Zr3Pt4As4 in No. 121 | r²SCAN+D3(BJ) | V/N 20.5 Å^3/atom
V2MoGe2Si4 in No. 5, 6 GPa | PET-OMat-S (machine-learned potential) | V/N 13.2 Å^3/atom
In5AlP5As in No. 156 | PET-OMAD-S (machine-learned potential) | V/N 25.0 Å^3/atom
Hf2ZnC in No. 63 | PBEsol | V/N 15.3 Å^3/atom
Na3TaSe3Te in No. 36 | PET-OMat-S (machine-learned potential) | V/N 28.5 Å^3/atom
Ba2Mg4PbSn3 in P-4m2 | MS2 | V/N 29.2 Å^3/atom
CuGaTe2 (copper gallium telluride) in No. 6, biaxially strained by +0.8% in the (001) plane | r²SCAN+D3(BJ) | V/N 26.1 Å^3/atom
TiIrGe in No. 187 | HSE06 | V/N 14.8 Å^3/atom
MnPtZn2 in No. 123, 2.5 GPa | PBEsol | V/N 13.5 Å^3/atom
Hg6S4SeTe in No. 156 | r2SCAN | V/N 28.2 Å^3/atom
TaIr7 in Fm-3m | PET-MAD-S 1.6 (machine-learned potential) | V/N 14.6 Å^3/atom
laitakarite (Bi4Se3), biaxially strained by +2% in the (10-10) plane | rVV10 | V/N 32.5 Å^3/atom; vs experiment: unstrained Bi4Se3 (R-3m): volume = 30.08 Å³/atom (diffraction)
MgHgZn3S5 in Imm2 | r2SCAN | V/N 21.3 Å^3/atom
Fe7Pt9 in No. 139 | PBEsol (remark: not the ground state) | V/N 13.6 Å^3/atom
ZrSnPtS6 in No. 156, biaxially strained by -0.5% in the (0001) plane | rev-vdW-DF2 | V/N 21.1 Å^3/atom
RhFe3 in No. 59 | PBEsol (remark: doubtful) | V/N 11.1 Å^3/atom
Ba2FeTaO6 (barium iron tantalate) in No. 123, biaxially strained by -0.8% in the (001) plane | GAM (remark: not the ground state) | V/N 14.0 Å^3/atom
Nb7Ru in No. 229, +3% axial strain in the [001] direction | r2SCAN | V/N 17.5 Å^3/atom
FeRhPdMn in No. 119, 3 GPa | r2SCAN (remark: doubtful: it relaxed to a cell whose proportions differ from the given one's by over 8%) | V/N 13.8 Å^3/atom
ZrAl3-type Pd3In | PET-OMat-S (machine-learned potential) | V/N 16.4 Å^3/atom
CuHg2GaS4 in No. 121 | HSE06 | V/N 22.3 Å^3/atom
Ba2TaTiO6 in No. 123 | MS-PBEl | V/N 13.5 Å^3/atom
InAl3PAs3 in No. 25 | PBEsol+D3(BJ) | V/N 22.8 Å^3/atom
NiAg8In5 in No. 38, 10 GPa | PBEsol | V/N 16.6 Å^3/atom